First-principles data

- Ga2AlBSb4 [P3m1], +2% biaxial strain in the (0001) plane, other dimensions held: HSE computed band gap 0.00 eV
- PtCoO2 [R-3m]: LAK computed band gap 0.00 eV; vs experiment: band gap 0 eV (delafossite 3R, metallic, no gap)
- BeMg2O3 [Imm2]: HSE computed band gap 5.86 eV
- zinc-blende BeS [F-43m], -1% biaxial strain in the (111) plane: GW (G0W0@r²SCAN) computed band gap 4.62 eV; vs experiment: unstrained BeS (F-43m): band gap 5.5 eV
- SrAlGaGe2 [I-4m2]: HSE computed band gap 0.00 eV
- Al2BAs2Sb [Imm2], on the lattice of Ga2BAs2Sb: LDA computed band gap 0.87 eV
- MgS2 [Pa-3], +1% biaxial strain in the (001) plane: LDA computed band gap 2.20 eV
- Sc2Ga2AlAs5 [I-4m2]: GGA-PBEsol computed band gap 0.68 eV
- Ca2AlBiO6 [I4/m]: r²SCAN+D3(BJ) computed band gap 2.10 eV
- Zr2Ir [I4/mcm], +4.5% shear strain between [100] and [001]: rev-vdW-DF2 computed band gap 0.00 eV; vs experiment: unstrained Zr2Ir (I4/mcm): band gap 0 eV (a metal, no gap)
- ordered MoS0.5Te1.5 [P-3m1], -3% biaxial strain in the (0001) plane: rVV10 computed band gap 0.00 eV
- TiPdCuIn [F-43m]: GGA-PBEsol computed band gap 0.00 eV